formula, symmetry, system, measured, method, result
tetragonal YIn2, "I41/amd, #141", -, -, r²SCAN, bulk modulus B_0 60 GPa
orthorhombic VNiB, "Pnma, #62", -, -, r²SCAN, bulk modulus B_0 280 GPa
orthorhombic BaMgO2, "Cmcm, #63", -, -, r²SCAN, mass density 5.11 g/cc; energy above the lowest-energy combination of other phases 74 meV per atom; E_coh 5.15 eV/atom
tetragonal Gd2BiO2 (103) surface, "I4/mmm, #139", -, -, r2SCAN+rVV10, E_vac − E_F 3.41 eV
trigonal Ir3Si2, "P-3m1, #164", -, -, GGA-PBEsol, magnetic moment 0.00 μ_B/atom
Y2Cd, I4/mmm, (110) surface, -, r²SCAN, adsorption energy of intact CH4 (r²SCAN) -0.17 eV
CaY2Ge4O12, Cmme, -, -, r²SCAN, V/N 13.4 Å³/atom
triclinic CsSnS3, "P-1, #2", -, -, "derived from HSE06, and from the study of self-trapping (r2SCAN+rVV10, with the carrier's self-interaction removed), with any spin-orbit correction", "computed bandgap with any SOC correction, minus the depth of the hole polaron level 1.69 eV"
tetragonal Nb5Ga2Sb (100) surface, "I4/mcm, #140", -, -, the study of adsorption in HSE06+D4 (starting from r2SCAN's structures), HSE06-D4 E_ad of O -2.576 eV
monoclinic Na2Mo3Te3O16, "C2, #5", -, band gap 2.95 eV, HSE, computed E_g^dir 3.69 eV; computed band gap with SOC 3.52 eV
MgRu5Ga6, Immm, -, -, r²SCAN, mass density 9.45 g/cc; energy above the lowest-energy combination of other phases -1 meV per atom; E_coh 4.54 eV/atom; total DOS at the Fermi energy 0.21 per eV per atom
tetragonal ZrTi2S (120) surface, "P42/n, #86", -, -, r²SCAN, surface energy per unit area 1.68 J/m2
monoclinic scandium orthoniobate (ScNbO4), "C2/c, #15", -, -, r²SCAN, magnetic moment 0.00 μ_B/atom
orthorhombic lanthanum tantalum oxynitride (LaTaON2), "Fmmm, #69", (101) surface, -, r²SCAN, surface energy per unit area 1.45 J/m2
orthorhombic MgCd3Te4, "Amm2, #38", Te-site As (AsTe), -, "the study of a defect (r2SCAN+rVV10, along one configuration coordinate)", defect emission linewidth (FWHM) at T = 300 K 0.28 eV; Huang-Rhys factor of the defect 10.1
orthorhombic Hf3Co2Si3, "Cmcm, #63", compare: mixture, -, RPBE, V_RPBE 15.53 Å³/atom; E_form (GGA-RPBE) -0.802 eV/atom; largest atomic magnetic moment calculated with the RPBE functional 0.00 μB
γ-elemental boron, -, -, band gap 2.1 eV (near-infrared and optical absorption edge), HSE, computed band-gap energy 2.21 eV
InGa3O6, P-1, -, "In0.5Ga1.5O3 (alloy, monoclinic beta-Ga2O3 type (dominant), C2/m): band gap 4.55 eV (film)", r2SCAN+rVV10, computed E_g^dir 2.68 eV
monoclinic sodium monosilicide (NaSi), "C2/c, #15", -, -, r²SCAN, formation energy -0.07 eV/atom
monoclinic K2SnS2, "P21/c, #14", -, -, r2SCAN+rVV10, bulk modulus B_0 14 GPa
tetragonal Ca4Sb2Te, "I-42d, #122", -, -, r²SCAN, formation energy -1.44 eV/atom
monoclinic TaVMo2B4, "Cm, #8", -, -, r²SCAN, elastic shear modulus 216 GPa; Young's modulus 525 GPa
tetragonal Zr4PdGa, "I422, #97", -, -, r²SCAN, elastic shear modulus 17 GPa; Young's modulus 48 GPa
tetragonal Ca4Sb2S, "I-42d, #122", -, -, r2SCAN+rVV10, V/N 27.9 Å³/atom
triclinic Hf15VO32, "P1, #1", -, -, r²SCAN, V/N 11.1 Å³/atom
trigonal indium tellurate (In2TeO6), "P321, #150", -, -, "r2SCAN, at 300 K with vibrations", r2SCAN volume at 300 K including vibrational effects 12.48 Å³/atom
tetragonal NbO(AsO4), "P4/n, #85", -, -, HSE, computed band-gap energy 4.84 eV
Mn11Ge8, Pnma, (001) surface, -, r²SCAN, E_vac − E_F 4.23 eV
RbPbAsO4, Pnma, -, -, HSE, computed E_g^dir 4.92 eV; computed band gap with SOC 4.68 eV
Mg12CdZn23O36, Cm, -, -, r2SCANh, magnetic moment 0.00 μ_B/atom
Hg2ZnTe3, Cc, -, -, r²SCAN, bulk modulus B_0 43 GPa
Ge2Te3, R-3m, -, -, optB86b-vdW, layer exfoliation energy 26.5 meV Å⁻²